First-principles data

DD-RSH-CAM with spin-orbit coupling run on monoclinic MgGeO3 (magnesium metagermanate) (space group P21/m) finished: calculated bandgap = 7.0 eV; vs measured: MgGeO3 (Pbca): optical gap 5.68 eV (polycrystal, 295 K, diffuse reflectance)
r2SCAN+U run on Ni7Mn23O40 (space group P-1) finished: ρ = 5.08 g cm⁻³, decomposition energy ΔE_d (compound minus competing phases) = 15 meV per atom
r2SCAN+rVV10 run on Th5CdGe4 (space group R3m) (remark: the magnetic order is undecided) finished: magnetic moment = 0.0 μB/atom
r2SCAN+U run on orthorhombic Fe3O4 (triiron tetraoxide) (space group Imma) finished: saturation magnetisation μ_0M_s = 0.62 T; vs measured: Fe3O4 (Fd-3m): saturation magnetisation 0.603 T (bulk value)
r2SCAN run on (21-30) hexagonal HfNbMn3Ge surface (space group P63mc) finished: work function Φ = 3.9 eV
r2SCAN run on tetragonal ZnRu2O4 (space group P41212) finished: atomic volume = 11 Å^3/atom
r2SCAN run on rhombohedral BaZnTi2N4 (space group R-3m) finished: ρ = 6.27 g cm⁻³, decomposition energy ΔE_d (compound minus competing phases) = 322 meV per atom, cohesive energy = 4.98 eV per atom, D(E_F) = 0.24 per eV per atom
r2SCAN run on InNb3O6 (space group P6322) finished: magnetic moment = 0.0 μB/atom
r2SCAN run on cubic TaRe (space group Pm-3m) finished: ρ = 18.84 g cm⁻³, cohesive energy = 8.26 eV per atom, D(E_F) = 0.207 per eV per atom
r2SCAN+DMFT at 600 K with a fixed double counting run on Ti4Mn2AlC5 (space group P63/mmc), double counting: fixed, bands: r2scan, kelvin: 600 finished: relative DMFT spectral weight of the magnetic ions at the poorer gap edge (taken as 0 for no gap or a gap set by a wide band) = 0.00 %
r2SCAN+U run on triclinic PtTiF4 (space group P-1) finished: heat of formation = -2.9 eV per atom
r2SCAN+rVV10 run on CsKAg4Te2Se (space group C2/m) finished: atomic volume = 29 Å^3/atom
r2SCAN run on monoclinic Nb2Rh2B3 (space group Pc) finished: atomic volume = 11 Å^3/atom
r2SCAN+rVV10 run on orthorhombic ordered Hf0.5Zr0.5Se (space group Pmmn) finished: atomic volume = 20 Å^3/atom
r2SCAN run on Ca2YFe4Cu2Ge6 (space group I4/mmm) finished: heat of formation = -0.4 eV per atom
r2SCAN run on WCuSi2 (space group I4/mmm) finished: ρ = 9.64 g cm⁻³, decomposition energy ΔE_d (compound minus competing phases) = 381 meV per atom, cohesive energy = 5.15 eV per atom, D(E_F) = 0.44 per eV per atom